wurtzite ZnTe, (11-20) face, 4.4 Å thick by DFT (LDA) → electron affinity 2.99 eV [experiment: ZnTe (cubic, F-43m): electron affinity 3.53 eV (298 K)]
Bi2O2Te, (101) thin film, thickness t ≈ 8 Å (ordered-cell indices), Sb substitution at the outermost Bi sites by HSEsol → electron affinity 3.77 eV
GaSe, sheet by DFT-HSE06 → electron affinity 3.28 eV
4H-SiC, (10-10) face, H-capped slab of thickness 8.0 Å by PBE+D3(BJ) → electron affinity 2.04 eV
trigonal Cd2SeTe (space group P3m1, #156), (11-20) face, 8.9 Å thick by DFT (LDA) → electron affinity 4.09 eV
monoclinic PtPdSe4 (space group P21/c, #14), (001) face, 5.9 Å thick by HSE06@PBE → electron affinity 4.13 eV
monoclinic Mo2S3Se (space group P21/m, #11), isolated sheet, 2-layer-thick film by optB88-vdW → electron affinity 4.22 eV
zinc-blende GaN (space group F-43m, #216), (110) face, 9.6 Å thick by DFT-PBE → electron affinity 4.30 eV [experiment: GaN (P63mc): electron affinity 4.1 eV (n-type)]
trigonal HfZrSnSe6 (space group P312, #149), isolated sheet, 1 ML by PBE+D3(BJ) → electron affinity 5.60 eV
CoNiBr4 (space group P2/m), sheet, 1 layer by rev-vdW-DF2 → electron affinity 5.95 eV
stishovite (SiO2), (100) face, 8.5 Å thick by DFT-PBEsol → electron affinity 4.14 eV [experiment: SiO2 (amorphous): electron affinity 0.9 eV (300 K, approximate)]
W2Se3Te, isolated sheet by HSE06@PBE (remark: doubtful) → electron affinity 3.07 eV
CaF2, (010) thin film, thickness of about 7 Å, with substitution of the outermost F by Br by PBEsol+D3(BJ) → electron affinity 2.35 eV
LiOH, V_{O}^{0} in a sheet, 24-atom simulation cell by DFT-r2SCAN (remark: doubtful) → electron affinity 1.19 eV
orthorhombic ZnGeN2, (100) face, 13.6 Å thick by DFT (LDA) → electron affinity 4.47 eV
rhombohedral Mg3ZnO4 (space group R-3m, #166), (11-20) face, 7.5 Å thick by HSEsol → electron affinity 2.87 eV
α-SnO (space group P4/nmm), sheet, 4 layers by PBE+D3(BJ) → electron affinity 3.92 eV [experiment: SnO (P4/nmm): electron affinity 3.8 eV (printed film about 4 nm thick, UPS)]
trigonal Ga3AlAs4 (space group P3m1, #156), (11-20) face, 10.0 Å thick by DFT-PBE → electron affinity 3.90 eV
rhombohedral SnSiGe2 (space group R3m, #160), (11-20) face, H-capped slab of thickness 4.1 Å by DFT (LDA) → electron affinity 3.32 eV
wurtzite ZnO, (11-20) face, 4.9 Å thick by HSE06@PBE → electron affinity 4.26 eV [experiment: electron affinity 4.38 eV ((11-20) face)]
Al3InAsSb3 (space group R3m), (11-20) surface, 13.0 Å film by DFT-PBEsol → electron affinity 4.39 eV
Rb2PdC2 (space group P-3m1), (11-20) surface, 8.0 Å film by DFT-r2SCAN → electron affinity 1.59 eV
monoclinic BiSb3Te6 (space group Pm, #6), isolated sheet, 1 ML by PBEsol+D3 → electron affinity 4.34 eV
hexagonal Al2CO (space group P-6m2, #187), (11-20) face, 3.4 Å thick by DFT-PBE → electron affinity 3.24 eV